Simulation summary

We ran DFT (r2SCAN) on kagome CsTi$_{3}$Bi$_{5}$ and found that its ρ is 7.72 g/cm^3, its atomization energy per atom is 3.29 eV per atom and its N(E$_{F}$) is 0.53 per eV per atom.
When Ni$_{3}$Cr$_{2}$S$_{6}$ in P-31m is calculated with r²SCAN+rVV10, the ΔE$_{f}$ is -0.7 eV per atom.
Measurements on MnI2 (P-3m1) find a band gap of 4.4 eV (film, 1 layer, scanning tunnelling microscopy and spectroscopy). We ran hybrid DFT (HSE06) on MnI2 in P-3m1 and found that its computed band gap is 3.8 eV.
When HfIr$_{2}$Zn in Fm-3m is calculated with DFT (r2SCAN), the magnetic moment per atom is 0.0 μB/atom.
When Co$_{2}$V$_{2}$O$_{7}$ in Fdd2 is calculated with a study of an altermagnet's splitting in HSE06 (with r²SCAN+U's k-mesh correction) (remark: from a coarse k-mesh), the HSE06 mean altermagnetic band splitting is 0.055 eV.
When MnBe$_{4}$Zn in F-43m is calculated with DFT-PBE, the ΔE$_{f}$ is 0.0 eV per atom.
We ran DFT (r2SCAN) on NaYF$_{4}$ in P3 and found that its bulk modulus B is 85 GPa.
We ran r²SCANh on layered LiCrO$_{2}$ and found that its magnetic moment per atom is 0.0 μB/atom.
We ran r²SCAN+rVV10 on PtGeTe in P2$_{1}$3 and found that its magnetic moment per atom is 0.0 μB/atom.
We ran r²SCAN+rVV10 on ordered ScSb$_{0.5}$As$_{0.5}$ in R-3m and found that its ΔE$_{f}$ is -1.4 eV per atom.
When Rb$_{3}$NbSe$_{4}$ in I-43m is calculated with DFT-PBE, the ρ is 3.66 g/cm^3 and the atomization energy per atom is 3.58 eV per atom.
When PtSe$_{2}$Br$_{6}$ in P-1 is calculated with hybrid DFT (HSE06), the computed E$_{g}$^dir is 1.90 eV.
When Cs$_{2}$Tl$_{2}$SI$_{2}$ in I4/mmm is calculated with r²SCAN+rVV10, the ρ is 4.80 g/cm^3, the energy relative to competing phases is 233 meV per atom and the atomization energy per atom is 2.73 eV per atom.
We ran DFT (r2SCAN) on Rh$_{2}$CuZn$_{4}$Sn in R3m and found that its computed band gap is 0.0 eV.
When NbFeSi in Pnma is calculated with DFT (r2SCAN), the ρ is 7.06 g/cm^3, the energy relative to competing phases is -72 meV per atom, the atomization energy per atom is 5.82 eV per atom and the N(E$_{F}$) is 0.59 per eV per atom.
We ran r²SCAN+rVV10 on ReF5 in I4/m and found that its maximum local moment m$_{max}$ is 0.84 Bohr magnetons, its volume magnetization μ$_{0M}$ is 0.00 T and its magnetic energy difference ΔE = E$_{other}$ − E$_{FM}$ (lowest-energy other order) is -70 meV per magnetic atom.
When Sc$_{2}$O$_{2}$S in P6$_{3}$/mmc is calculated with DFT-PBE, the modulus of rigidity is 67 GPa and the Young's modulus is 174 GPa.
When SrZn$_{2}$ in P-62m is calculated with DFT (r2SCAN), the maximum local moment m$_{max}$ is 0.06 Bohr magnetons, the volume magnetization μ$_{0M}$ is 0.04 T, the magnitude of the spin polarization at the Fermi level is 3 % and the magnetic energy difference ΔE = E$_{other}$ − E$_{FM}$ (lowest-energy other order) is 3 meV per magnetic atom.
We ran DFT-PBE on InHfTaO$_{6}$ in P4$_{2}$nm and found that its magnetic moment per atom is 0.0 μB/atom.
When Ti$_{3}$SnC in Pm-3m is calculated with DFT (r2SCAN), the ρ is 6.02 g/cm^3, the atomization energy per atom is 5.63 eV per atom and the N(E$_{F}$) is 0.88 per eV per atom.
We ran r²SCAN+U on Rb$_{4}$Mn$_{3}$Cl$_{12}$ in Im-3m and found that its maximum local moment m$_{max}$ is 4.05 Bohr magnetons, its volume magnetization μ$_{0M}$ is 0.30 T, its magnitude of the spin polarization at the Fermi level is 100 % and its magnetic energy difference ΔE = E$_{other}$ − E$_{FM}$ (lowest-energy other order) is 11 meV per magnetic atom.
When MnAgF₃ in I4/mcm, tetragonal (start: HSE06) is calculated with DFT (HSE06), the E$_{g}$ (HSE06 starting point for G₀W₀) is 2.43 eV.
When Sr$_{3}$Tb$_{2}$Si$_{3}$O$_{12}$ in Ia-3d is calculated with DFT (r2SCAN) (remark: 4f levels left out), the computed E$_{g}$^dir is 3.90 eV.
When SrHgHf2O6 in Imm2 is calculated with r²SCAN+rVV10, the ρ is 9.33 g/cm^3, the energy relative to competing phases is 58 meV per atom and the atomization energy per atom is 6.37 eV per atom.